{"formula": "YAlO3", "sg": "Pnma", "case": "(120) surface", "xc": "r²SCAN", "γ_surf [J m-2]": 1.82}
{"formula": "monoclinic Ru15BeC64O64", "sg": "C2/m, No. 12", "xc": "HSE", "calculated electronic band gap [eV]": 0.98}
{"formula": "Hf6ZrTi", "sg": "P-6m2", "case": "(30-31) surface", "xc": "r²SCAN", "γ_surf [J m-2]": 1.98}
{"formula": "CuVO3", "sg": "C2/c", "xc": "r²SCAN", "ρ_calc [g/cm^3]": 3.66, "decomposition energy (negative if stable) [meV atom⁻¹]": 26, "E_coh per atom [eV per atom]": 5.31}
{"formula": "orthorhombic indium gallium nitride (InGaN2)", "sg": "Pna2_1, No. 33", "case": "(010) surface", "xc": "r²SCAN", "γ_surf [J m-2]": 1.68}
{"formula": "monoclinic EuCsAsS3", "sg": "P2_1/c, No. 14", "xc": "r2SCAN+rVV10", "remark": "the magnetic order is undecided", "maximum on-site magnetic moment [μ_B]": 6.80, "saturation magnetization [T]": 0.49, "energy change from FM to the most stable non-FM ordering [meV per magnetic atom]": 0.0}
{"formula": "orthorhombic yttrium telluride (YTe3)", "sg": "Cmcm, No. 63", "xc": "rev-vdW-DF2", "ρ_calc [g/cm^3]": 6.54, "decomposition energy (negative if stable) [meV atom⁻¹]": -21, "density of states at the Fermi level [per eV per atom]": 0.24}
{"formula": "tetragonal Cd4Te2SeS", "sg": "I-4, No. 82", "xc": "r2SCAN+rVV10", "total magnetic moment per atom [μB per atom]": 0.00}
{"formula": "Ba2Ti11O24", "sg": "P1", "xc": "HSE", "calculated energy gap including spin-orbit interaction [eV]": 4.36}
{"formula": "cubic BaRuGa3 intermetallic", "sg": "Pm-3m, No. 221", "xc": "r²SCAN", "shear modulus of elasticity [GPa]": 47, "tensile modulus [GPa]": 119}
{"formula": "monoclinic La2Cu7Ga3 intermetallic", "sg": "P2/m, No. 10", "case": "(001) surface", "xc": "r²SCAN", "γ_surf [J m-2]": 1.14}
{"formula": "monoclinic calcium manganese oxide (Ca5MnO6)", "sg": "C2/m, No. 12", "xc": "HSE", "V/N [Å^3/atom]": 13.3}
{"formula": "monoclinic indium vanadium oxide (InV3O9)", "sg": "C2/c, No. 15", "case": "(111) surface", "xc": "r²SCAN", "remark": "may be polar", "γ_surf [J m-2]": 0.70}
{"formula": "triclinic yttrium scandium gallium oxide (Y8Sc7GaO24)", "sg": "P-1, No. 2", "xc": "r2SCAN0", "calculated electronic band gap [eV]": 7.56}
{"formula": "monoclinic LiAsSe2", "sg": "Cc, No. 9", "xc": "r2SCAN+rVV10", "V/N [Å^3/atom]": 22.0, "lab value": "volume = 21.74 Å³/atom (100 K, diffraction)"}
{"formula": "triclinic lithium titanium vanadium oxide (Li3Ti2V3O10)", "sg": "P-1, No. 2", "xc": "HSE", "calculated electronic band gap [eV]": 2.73}